Computed values

tetragonal Ga₂CuRh (I-4m2, tetragonal) by GGA-PBEsol → average DOS within approximately ±0.2 eV of the Fermi level 0.243 states/eV per atom, avg. Fermi velocity v_F 7.861 10⁵ m/s, Voigt–Reuss–Hill shear modulus 55.73 GPa, polycrystalline Young's modulus (Hill) 150.5 GPa, elastic stiffness constant C11 227.1 GPa, elastic stiffness constant C12 193.2 GPa
trigonal ordered ZrS₁.₅Te₀.₅ (P3m1, trigonal) by rVV10 → average DOS within approximately ±0.2 eV of the Fermi level 0.268 states/eV per atom, Voigt–Reuss–Hill shear modulus 20.72 GPa, polycrystalline Young's modulus (Hill) 51.97 GPa, elastic stiffness constant C11 104.5 GPa, elastic stiffness constant C12 24.22 GPa, elastic stiffness constant C13 12.49 GPa
Ba2CaTaO6 (C2/m) by r2SCAN+D3(BJ)-ATM → average DOS within approximately ±0.2 eV of the Fermi level 0.951 states/eV per atom
tetragonal AlAuPd₂ (P4/mmm, tetragonal) by r2SCAN+SOC → average DOS within approximately ±0.2 eV of the Fermi level 0.293 states/eV per atom, avg. Fermi velocity v_F 8.284 10⁵ m/s
cubic Pd₃Pt (Pm-3m, cubic), same cell size and shape as PtNi₃ by HSE → average DOS within approximately ±0.2 eV of the Fermi level 1.111 states/eV per atom, avg. Fermi velocity v_F 3.923 10⁵ m/s
trigonal Sc₃N₂ (P-3m1, trigonal), under biaxial strain of +1.5% in the (0001) plane, other dimensions fixed by WC → average DOS within approximately ±0.2 eV of the Fermi level 0.326 states/eV per atom
orthorhombic CuRuTa₂ (Cmmm, orthorhombic) by GAM → average DOS within approximately ±0.2 eV of the Fermi level 0.752 states/eV per atom, avg. Fermi velocity v_F 4.233 10⁵ m/s
cubic BiTi₃ (Pm-3n, cubic) by r²SCAN → average DOS within approximately ±0.2 eV of the Fermi level 1.718 states/eV per atom
cubic Ir₄YCa (F-43m, cubic), +2% biaxial strain parallel to (001) by GGA-PBEsol → average DOS within approximately ±0.2 eV of the Fermi level 0.904 states/eV per atom, strain energy 11.02 meV/atom, ⟨σ_∥⟩ (tension positive) 4.984 GPa
Mo, -1.5% strain applied along the [001] axis by GGA-PBEsol → average DOS within approximately ±0.2 eV of the Fermi level 0.627 states/eV per atom, avg. Fermi velocity v_F 7.987 10⁵ m/s, direction-averaged Drude plasma frequency 8.891 eV, ħω_p,ab 8.848 eV, Drude ħω_p (c-axis component) 8.977 eV, product of resistivity and electron mean free path, averaged over directions 5.816 10⁻¹⁶ Ω m²; vs expt.: Mo (Im-3m): product of resistivity and mean free path 6.2 10⁻¹⁶ Ω m² (film, 295 K, by Fuchs' model, Fuchs-Sondheimer fit of resistivity against thickness); unstrained Mo (Im-3m): plasma energy 7.46 eV (Drude fit by eye to infrared optical constants), plasma energy 5.78 eV (from infrared Drude fit, optical), plasma energy 7.46 eV (by Drude fit to optical constants)
C40 VSi₂ by GGA-PBEsol → average DOS within approximately ±0.2 eV of the Fermi level 0.585 states/eV per atom
ScPtGa (P63/mmc), on the lattice of TiPtGa by r²SCAN → average DOS within approximately ±0.2 eV of the Fermi level 0.378 states/eV per atom